At the PET-OMat-S (machine-learned potential) level, Fe2PtNi (space group Cmmm) shows a mean atomic volume of 13 Å³/atom.

According to SevenNet-l3i5 (machine-learned potential), RuCoNi2 (space group F-43m) has a mean atomic volume of 12 Å³/atom.

At the PBEsol level, B2 NiAl (space group Pm-3m) shows a mean atomic volume of 12 Å³/atom. Experiment gives it a volume of 11.96 Å³/atom (diffraction).

At the optB88-vdW level, ScB3N4 (space group Imm2) shows a mean atomic volume of 10 Å³/atom.